Ca2Ni3O8 (space group C2/m)
functional: r²SCAN+U+rVV10
density: 4.49 g/cm³

tetragonal LaThSc2Ge2 (space group P4/mmm, #123)
functional: r2SCAN
density: 6.64 g/cm³
energy above competing phases: 32 meV/atom
cohesive energy: 5.04 eV/atom
states at Fermi level: 0.78 per eV per atom

trigonal Y5Cu4Sb3 (space group P-3m1, #164)
functional: r2SCAN
net moment: 0.0 μB per atom

tetragonal Hg2SnGeAs4 (space group I-4, #82), (114) surface
functional: r²SCAN+rVV10
remark: perhaps lowered by a distortion
surface energy: 0.7 J/m²

hexagonal RbSnBi (space group P6_3mc, #186), (21-30) surface
functional: RPBE
remark: relaxed again to a volume 12% larger than its try's
adsorption energy of O by RPBE: 0.14 eV
adsorption energy of CO by RPBE: -0.13 eV
adsorption energy of O less that of CO by RPBE: 0.27 eV

Na2ZnTiS4 (space group I-4), interstitial Cu
functional: r2SCAN
remark: may include the filling of a band
binding energy of one added Cu atom: -0.83 eV

tetragonal Rb2SrTi2O6 (space group I4/mmm, #139)
functional: r2SCAN
volume: 15 Å³ per atom

hexagonal InNbTe2 (space group P-6m2, #187)
functional: r²SCAN+rVV10
energy of formation: -0.4 eV per atom

monoclinic V3Mn5Si16 (space group C2/m, #12), (132) surface
functional: r2SCAN
work function: 4.4 eV

Cu2ZnSiTe4 (space group I-4), (102) surface
functional: r2SCAN
remark: may be polar
surface energy: 0.4 J/m²

monoclinic CuCr2O6(OH)2 (space group P2_1/c, #14), (010) surface
functional: r²SCAN+U+rVV10
surface energy: 0.3 J/m²

Ag16Ga8AlB7O32 (space group I-4), (110) surface
functional: r2SCAN
surface energy: 0.9 J/m²

orthorhombic GeIrO4 (space group Cmmm, #65)
functional: r2SCAN
shear modulus: 116 GPa
Young's modulus: 303 GPa

tetragonal lanthanum orthoniobate (space group I4_1/a, #88), (001) surface, against: InP
functional: HSE06, as a correction to r²SCAN
ionisation energy by HSE06: 8.07 eV
electron affinity by HSE06: 2.30 eV

monoclinic lanthanum orthotellurate (space group P2_1, #4)
functional: r2SCAN
electron self-trapping energy: 1.20 eV
depth of the self-trapped electron's level: 2.80 eV
self-trapping energy of an electron on a metal or metalloid: 1.20 eV

211 MAX phase vanadium aluminium carbide
functional: r2SCAN
energy of formation: -0.6 eV per atom
experiment: formation enthalpy -188.3 kJ/mol, or -0.4879 eV/atom (298 K, from measured equilibrium temperature)

monoclinic OsSiTe (space group P2_1/c, #14)
functional: r²SCAN+rVV10
net moment: 0.0 μB per atom

rhombohedral Co6O7 (space group R-3m, #166)
functional: r²SCAN+U+rVV10
bulk modulus: 124 GPa

orthorhombic Mn2Pd (space group Immm, #71)
functional: r2SCAN
energy of formation: -0.4 eV per atom

half-Heusler TiRhSb
functional: r2SCAN
energy of formation: -0.9 eV per atom

hexagonal GeSi7C8 (space group P6_3mc, #186)
functional: HSE06
calculated band gap: 3.1 eV

trigonal MgAl4O2N4H2 (space group P-3m1, #164)
functional: r²SCAN+rVV10
net moment: 0.0 μB per atom

nickeline (NiAs) (space group P63/mmc), (11-22) surface, no spin
functional: PBEsol
surface energy: 1.0 J/m²

tetragonal Be2GaPN4 (space group I-4, #82), Na_{i}
functional: the study of a defect (r²SCAN, against HSE06's band edges)
defect's formation energy in mid-gap, under the growth that favours it: 5.93 eV
mid-gap cost of interstitial Na from its element: 5.70 eV

cubic Sr3Au4Al4 (space group I-43m, #217)
functional: r2SCAN
volume: 23 Å³ per atom

zincite (zinc monoxide)
functional: r²SCAN's harmonic phonons, and in part a learned potential's expansion of a structure that it relaxed and DFT didn't
zero-point shift of the gap, with r2SCAN's phonons: -228 meV
shift of the gap at 300 K from the static crystal's, with r2SCAN's phonons: -301 meV
change of the gap with temperature near 300 K, with r2SCAN's phonons: -0.402 meV/K

trigonal MgCd8TeS8 (space group P-31m, #162)
functional: r2SCAN
shear modulus: 37 GPa
Young's modulus: 96 GPa

tetragonal ScMn2Co2Ni2Sb3 (space group I-4m2, #119)
functional: r2SCAN
density: 7.77 g/cm³
energy above competing phases: 67 meV/atom
cohesive energy: 4.10 eV/atom
states at Fermi level: 0.30 per eV per atom

tetragonal Nb4CS4 (space group I4/mcm, #140), ISPIN = 1
functional: r2SCAN
calculated band gap: 0.0 eV

karrooite (magnesium dititanate)
functional: r2SCAN
mean surface energy of the equilibrium shape: 0.89 J/m²
share of the equilibrium shape on its main form of face: 51 %
flatness of the equilibrium shape: 1
elongation of the equilibrium shape: 1.14
sphericity of the equilibrium shape: 0.86
formation energy of a 5 nm particle: -3.186 eV per atom

orthorhombic diarsenic triselenide (space group P2_12_12, #18)
functional: r²SCAN+D4
energy of formation: -0.1 eV per atom
experiment: As2Se3 (phase not stated): formation enthalpy -103 kJ/mol (single crystal, 298.15 K, uncertainty 21 kJ/mol, direct synthesis calorimetry)

Ca3SnTe4 (space group Pm-3m), (210) surface
functional: r2SCAN
surface energy: 0.5 J/m²